DFT results

formula & space group & system & functional & remark & result & experimental value \\
\hline
Ge$_4$P$_5$N$_3$ & No. 146 & - & r²SCAN & - & volume per atom 14.0 A^3/atom & - \\
wurtzite ZnSe & - & at 3 gigapascals & mBJ & - & computed lowest direct bandgap 3.069 eV & ZnSe (wurtzite, P63mc) at ambient pressure: band gap 2.83 eV \\
Mo$_2$V$_5$ & No. 139 & at 10 gigapascals & GGA-PBEsol & - & frequency of the lowest Γ-point optical mode (negative values denote imaginary frequencies) 55.02 cm-1 & - \\
CuMgP & No. 216 & - & GW (G₀W₀@r2SCAN) & - & computed band gap 1.20 eV & - \\
Al$_2$CuNiPt$_2$Ti$_2$ & No. 115 & - & MS-PBEl & - & heat of formation -0.83 eV atom⁻¹ & - \\
SnZnNa$_2$Cl$_6$ & No. 146 & - & HSE & - & heat of formation -1.43 eV atom⁻¹ & - \\
ZrHf$_3$CN$_2$ & No. 107 & - & MACE-MPA-0 (machine-learned potential) & - & heat of formation -1.37 eV atom⁻¹ & - \\
NaMgTeI & P3m1 & - & r²SCAN & - & volume per atom 33.7 A^3/atom & - \\
Mg$_4$K$_2$Cs$_2$SbP$_3$ & No. 107 & - & DFT-LDA & - & heat of formation -0.66 eV atom⁻¹ & - \\
SiGe2S6 & Fdd2 & - & GGA-PBEsol & - & electron effective mass m* 2.47 mₑ & - \\
RbCsGeF$_4$Br$_2$ & No. 119 & - & SevenNet-0 (machine-learned potential) & - & bulk elastic modulus 13 GPa & - \\
Y$_{10}$PN & No. 10 & under biaxial strain of +3% in the (001) plane & HSE & - & computed band gap 0.00 eV & - \\
MoSnS$_3$Te & No. 156 & - & rVV10 & - & heat of formation -0.44 eV atom⁻¹ & - \\
BiSb$_3$P$_4$Se$_4$ & No. 1 & - & vdW-DF-cx & doubtful: it includes the strain energy of another functional's geometry & heat of formation 0.03 eV atom⁻¹ & - \\
La$_3$GeS$_2$ & No. 164 & - & PET-OMAD-S (machine-learned potential) & - & volume per atom 26.5 A^3/atom & - \\
In$_3$Hg$_2$Li$_3$Te$_8$ & No. 81 & - & SevenNet-l3i5 (machine-learned potential) & - & heat of formation -0.53 eV atom⁻¹ & - \\
Ga$_2$In$_2$N$_3$As & No. 8 & - & r²SCAN & - & length of lattice vector a 13.41 Å; unit cell dimension b 3.435 Å; unit cell dimension c 6.243 Å; mass density 6.303 g cm⁻³; average nearest-neighbour interatomic distance 2.086 Å; lattice parameter β (conventional cell) 117.1 deg & - \\
Al$_5$Nb & No. 38 & - & GGA-PBEsol & - & volume per atom 16.2 A^3/atom & - \\
CrNb$_3$C$_4$ & No. 221 & - & SCAN+rVV10 & - & heat of formation -0.45 eV atom⁻¹ & - \\
rock-salt PbSe & - & under biaxial strain of -2.4% in the (110) plane & DFT-LDA & - & computed band gap 0.00 eV & unstrained PbSe (Fm-3m): band gap 0.26 eV (295 K, optical absorption edge) \\
NbO & Pm-3m & -1% uniaxial strain along [111] & HSE & - & computed band gap 0.00 eV & unstrained NbO (Pm-3m): band gap 0 eV (a metal, no gap) \\
WOF$_3$ & No. 63 & under biaxial strain of +2.4% in the (100) plane & r2SCAN+rVV10 & without LO-TO splitting & highest-frequency Γ mode without LO–TO splitting 790 cm-1 & - \\
Cu$_2$RuTi & No. 123 & - & r²SCAN & - & ab-plane ρ × λ 41.15 10⁻¹⁶ Ω m²; product of resistivity and electron mean free path along the c direction 28.13 10⁻¹⁶ Ω m² & - \\
GaIn$_4$Sb$_5$ & No. 44 & under biaxial strain of +2.4% in the (001) plane & r²SCAN & - & ΔE vs. the undeformed cell 7.444 meV per atom; mean in-plane normal stress in the tension-positive convention 1.444 GPa & - \\